According to Boltzmann equation in r2SCAN+rVV10, with Hg's mass set to 65.4, the mercury zinc telluride Hg2ZnTe3 (Imm2) (temperature: 300, mass of: Hg, mass: 65.4) has a relative coherence contribution to the lattice thermal conductivity at 300 K (BTE, r2SCAN, one element's mass changed) of 8.44 %, a four-phonon contribution to the total scattering rate of heat-carrying phonons at 300 K with one element's mass modified (BTE, r2SCAN) of 39.9 %, a Λ_50 at 300 K (phonon BTE, r2SCAN, mass of one element changed) of 22.5 nm, a κ_L along a at 300 K (BTE, r2SCAN, one element's mass modified) of 1.51 W/(m K), a b-axis lattice thermal conductivity at 300 K (BTE, r2SCAN) with the atomic mass of one element changed of 1.31 W/(m K) and a lattice thermal conductivity along the c axis at 300 K (BTE, r2SCAN, one element's mass modified) of 1.46 W/(m K). At the r2SCAN+U level, a (010)-oriented surface of calcium tantalum molybdenum oxide Ca2TaMoO6 (P21/c) shows a specific surface energy of 1.58 J/m². At the r2SCAN level, MgMnO3 (R-3) shows a largest atom-resolved magnetic moment of 2.50 μB, a saturation magnetic polarisation J_s of 0.00 T and a FM stabilisation energy against the most favourable competing order of -2 meV per magnetic atom. When it is measured, the ordered moment is 2.527 μB (for Mn, 3 K, powder neutron diffraction). According to r2SCAN, InSb2Te4 (R-3m) has a relative width of the superconducting gap distribution on the Fermi surface (r2SCAN functional) of 18 %, a r2SCAN superconducting coherence length in the clean limit of 37 nm, a r2SCAN London penetration depth λ_L in the clean limit of 118 nm, a twice the first moment of the Eliashberg function α²F(ω) in r2SCAN of 67 meV², a logarithmic average phonon frequency ω_log in r2SCAN of 5.9 meV and a B_c(0 K) of 55 mT. At the r2SCAN level, MgTeO3 (R-3) shows an enthalpy of formation of -1.86 eV atom⁻¹. According to r2SCAN, the hafnium zirconium carbide HfZr2C2 (C2/c) has a shear modulus μ of 116.8 GPa and a Young's modulus of elasticity of 285 GPa. According to r2SCAN with the gap of HSE06, with independent particles, the lanthanum bismuth oxide La3BiO6 (Ibca) has a largest principal refractive index at 532 nm of 2.18. According to Boltzmann equation in r2SCAN+rVV10, with Mg's mass set to 40.1, the magnesium tin oxide MgSn2O3 (Cmcm) (temperature: 300, mass of: Mg, mass: 40.1) has a relative coherence contribution to the lattice thermal conductivity at 300 K (BTE, r2SCAN, one element's mass changed) of 2.77 %, a four-phonon contribution to the total scattering rate of heat-carrying phonons at 300 K with one element's mass modified (BTE, r2SCAN) of 7.7 %, a Λ_50 at 300 K (phonon BTE, r2SCAN, mass of one element changed) of 36.8 nm, a κ_L along a at 300 K (BTE, r2SCAN, one element's mass modified) of 2.29 W/(m K), a b-axis lattice thermal conductivity at 300 K (BTE, r2SCAN) with the atomic mass of one element changed of 6.05 W/(m K) and a lattice thermal conductivity along the c axis at 300 K (BTE, r2SCAN, one element's mass modified) of 10.86 W/(m K).